Calculations on MnGaAl (P4<sub>2</sub>/mmc) with PBEsol+SOC yield a density of states within about 0.2 eV of the Fermi level of 0.488 states/eV per atom, a largest spin moment on one atom of 1.440 μB and a largest orbital moment on one atom, in size of 0.014 μB.

Calculations on NbRuSi (P-6m2) with rev-vdW-DF2 yield a lowest optical phonon at the zone centre (negative if imaginary) of 127.7 cm⁻¹.

With PBEsol, we obtain for NaLiNb2O6 (R3) a volume of 11.9 Å³ per atom.

Experiment gives unstrained C (diamond, Fd-3m) a highest zone-centre phonon of 1332 cm⁻¹ (single crystal, Raman). Calculations on diamond (C) (+1.12% [001]/[110] shear strain) with N12 (remark: without LO-TO splitting) yield a highest zone-center phonon of 1307 cm⁻¹.

In experiments on SiC (F-43m), the volume is 10.35 Å³/atom (diffraction). With EDIP (force field), we obtain for 3C-SiC (F-43m) a volume of 10.4 Å³ per atom.

With r²SCAN, we obtain for Gd2La2ON3 (Pm) a density of states within about 0.2 eV of the Fermi level of 0.191 states/eV per atom, a spin polarisation near the Fermi level of -0.01 % and a largest spin moment on one atom of 6.983 μB.

Calculations on beta-SrBr2 (Fm-3m) with HSE06+BSE yield a refractive index at 589 nm with excitons of 1.998.

Calculations on Hf<sub>3</sub>Cu (P4/mmm) with r²SCAN yield a phonon-limited resistivity at 300 K of 51.5 μΩ cm.